Calculated properties

evGW0 run on chalcopyrite MgSiP2 [I-42d] finished: calculated band-gap energy = 2.43 eV; vs expt.: band gap 2.34 eV (chalcopyrite, UV-vis-NIR transmittance)
DFT-HSE06 run on PbNd2Si2Se8 [Cc] (remark: 4f levels left out) finished: calculated band-gap energy = 2.43 eV
DFT-r2SCAN run on Cd6GeO8 [Fm-3m] finished: calculated band-gap energy = 0.53 eV
DFT-HSE06 run on BKS₂ [No. 167] finished: calculated band-gap energy = 3.76 eV
evGW0 run on CaZrN2 [R-3m] finished: calculated band-gap energy = 1.53 eV
DD-r2SCANH with spin-orbit coupling run on CaTa4O11 [P6322] finished: calculated band-gap energy = 5.69 eV; vs expt.: band gap 4.5 eV (optical transmission)
r2SCAN+rVV10 run on Hg2CdO2(SO4) [P-1] finished: calculated band-gap energy = 1.86 eV
DFT-HSE06 run on O₄PdPr₂ [No. 64] (remark: 4f levels left out) finished: calculated band-gap energy = 1.44 eV
DFT-r2SCAN run on Y3SiN2 [Pmma], no spin finished: calculated band-gap energy = 0.00 eV
an optimally tuned hybrid with spin-orbit coupling run on chalcopyrite-type CuN₂P finished: calculated band-gap energy = 3.81 eV
G0W0 with spin-orbit coupling run on Ba₂S₃Zn [No. 62] finished: calculated band-gap energy = 3.50 eV; vs expt.: band gap 3.18 eV (powder, optical absorption spectrum)
DFT-HSE06 run on ZrSiO4 [I41/amd] finished: calculated band-gap energy = 6.49 eV; vs expt.: band gap 6.5 eV (body-centred tetragonal, approximate experimental value)
DD-r2SCANH with spin-orbit coupling run on chalcopyrite As₂MgSi finished: calculated band-gap energy = 1.96 eV; vs expt.: band gap 1.83 eV
DFT-HSE06 run on SSb₂Sn₂Te₄ [No. 164] finished: calculated band-gap energy = 0.34 eV
DD-RSH-CAM with spin-orbit coupling run on Br₂Ca₆IN₃ [No. 164] finished: calculated band-gap energy = 3.89 eV
DFT-r2SCAN run on MgSbF5 [P21/c] finished: calculated band-gap energy = 4.71 eV
DFT-HSE06 run on TeSeCl [C2/m] finished: calculated band-gap energy = 0.00 eV
r2SCAN+rVV10 run on GeSe [No. 63] finished: calculated band-gap energy = 0.51 eV; vs expt.: GeSe (orthorhombic, Pnma): band gap 1.16 eV
DFT-HSE06 run on monoclinic Ga₂S₃ [No. 9] finished: calculated band-gap energy = 2.95 eV; vs expt.: band gap 3.2 eV
DFT-r2SCAN run on Fe₄ScSi₂ [No. 58], without spin polarization finished: calculated band-gap energy = 0.00 eV
DFT-r2SCAN run on CdPdSm [No. 189] (remark: 4f levels left out) finished: calculated band-gap energy = 0.00 eV
DFT-HSE06 run on rosiaite-type MnO₆Sb₂ finished: calculated band-gap energy = 2.91 eV; vs expt.: MnO6Sb2 (P321): band gap 1.78 eV (nanostructure, photoacoustic spectroscopy)
r2SCANh run on Cu2B2Se3S [C2] finished: calculated band-gap energy = 2.27 eV
HSE06+D3 run on Bi₃SbTe₆ [No. 166] finished: calculated band-gap energy = 0.46 eV
TASK run on In₂Mg₃S₆ [No. 146] finished: calculated band-gap energy = 2.97 eV
r2SCAN+U run on alpha-B₂CuO₆Sr₂ finished: calculated band-gap energy = 2.09 eV
DD-r2SCANH with spin-orbit coupling run on Al₁₂CdO₁₉ [No. 194] finished: calculated band-gap energy = 5.48 eV
r2SCAN+rVV10 run on rock-salt ZrSe [Fm-3m] finished: calculated band-gap energy = 0.00 eV
DFT-HSE06 run on Ba2LuSbO6 [Fm-3m] finished: calculated band-gap energy = 5.41 eV
r2SCANh run on Dy₂O₂S [No. 164] (remark: 4f levels left out) finished: calculated band-gap energy = 4.02 eV
DFT-HSE06 run on LaMgNbO₆Sr [No. 7] finished: calculated band-gap energy = 5.17 eV
DFT-HSE06 run on BaCuSiTe₃ [No. 7] finished: calculated band-gap energy = 2.40 eV; vs expt.: BaCuSiTe3 (monoclinic): band gap 1.65 eV